Calculated properties

* tetragonal CsSrP (P4/nmm): r2SCAN meta-GGA volume 39.2 Å³ per atom
* orthorhombic Cu2HgSnS4 (Fmm2): r2SCAN meta-GGA volume 21.3 Å³ per atom
* tetragonal Zn2SeO (P-4m2): DFT-LDA volume 15.6 Å³ per atom
* trigonal ordered Na0.5Li0.5ScS2 (P3m1), -1.5% (0001) biaxial strain: r2SCAN meta-GGA volume 18.8 Å³ per atom
* W2Mo2CrN5 (P3m1), P3m1 order with 9% unlike pairs: r2SCAN meta-GGA volume 9.8 Å³ per atom
* trigonal ScNb3C2P2 (P3m1), under uniaxial strain of +0.5% in the [1-100] direction: r2SCAN meta-GGA volume 14.0 Å³ per atom
* CoNiAgCu (Pmm2), +0.5% uniaxial strain along [001]: EAM (force field) volume 13.1 Å³ per atom
* CuSn4 (P3121): PET-OMat-S (machine-learned potential) volume 25.1 Å³ per atom
* orthorhombic LuTaO4 (Cmc21), under uniaxial strain of +1% in the [001] direction: r2SCAN meta-GGA volume 13.1 Å³ per atom; vs experiment: unstrained LuTaO4 (P2/c): volume 11.92 Å³/atom (diffraction)
* Ti3WAlCo (Amm2): EAM (force field) volume 16.4 Å³ per atom
* tetragonal Hf4ZrRh (P4/mmm): r2SCAN meta-GGA volume 20.7 Å³ per atom
* hexagonal NbTe2 (P63/mmc): r²SCAN+rVV10 volume 26.9 Å³ per atom; vs experiment: NbTe2 (C2/m): volume 26.20 Å³/atom (diffraction)
* tetragonal SrCu2O2 (I41/amd), -1.5% (100) biaxial strain: r2SCAN meta-GGA volume 14.5 Å³ per atom
* Cs2Te3 (Cmc21), +2% uniaxial strain along [100]: DFT (PBEsol) volume 42.9 Å³ per atom
* tetragonal ordered NbVSi2As1.5P0.5 (I4mm): PET-OMat-S (machine-learned potential) volume 15.2 Å³ per atom
* Nb2Co3Al (P4/mmm), +3% biaxial strain in the (110) plane: DFT (PBEsol) volume 13.2 Å³ per atom
* cubic NiRu7 (Fm-3m): MS0 volume 13.1 Å³ per atom
* rhombohedral LaCu2Ga (R-3m): r2SCAN meta-GGA volume 19.5 Å³ per atom
* La2FeO4 (I4/mmm): DFT (PBEsol) volume 13.0 Å³ per atom
* orthorhombic Xe (Fmmm): r²SCAN+D3(BJ) volume 68.2 Å³ per atom
* hexagonal CsTaF3 (P63/mmc): PET-MAD-S 1.6 (machine-learned potential) volume 18.2 Å³ per atom
* tetragonal FeAs (I41md): rev-vdW-DF2 volume 13.9 Å³ per atom; vs experiment: FeAs (Pnma): volume 13.81 Å³/atom (diffraction)
* monoclinic Co3PdNi4 (Cm): DFT (PBEsol) volume 11.0 Å³ per atom
* tetragonal Ba2Pt2Pd2P3 (I-4m2): OFR2 volume 19.9 Å³ per atom
* Ba2SrTlO (P4/mmm): MACE-MPA-0 (machine-learned potential) volume 32.4 Å³ per atom
* Nb2Mo2CN3 (P3m1): DFT (PBEsol) volume 10.4 Å³ per atom
* trigonal BaZnCu2P2 (P-3m1): OFR2 volume 17.6 Å³ per atom
* rhombohedral Li2SiWO6 (R3): DFT (PBEsol) volume 9.7 Å³ per atom
* monoclinic InScSe2 (C2/m): DFT (PBEsol) (remark: doubtful: it relaxed to a cell whose proportions differ from the given one's by over 8%) volume 24.6 Å³ per atom
* ZnS (Cmcm): rVV10 volume 19.2 Å³ per atom; vs experiment: ZnS (10-layer polytype, P63mc): volume 19.76 Å³/atom (diffraction)
* orthorhombic NbW2CN2 (Amm2), under uniaxial strain of -3% in the [100] direction: DFT (PBEsol) volume 10.2 Å³ per atom
* Cs2CdSnTeSe3 (Cm): HSE06 hybrid DFT volume 36.4 Å³ per atom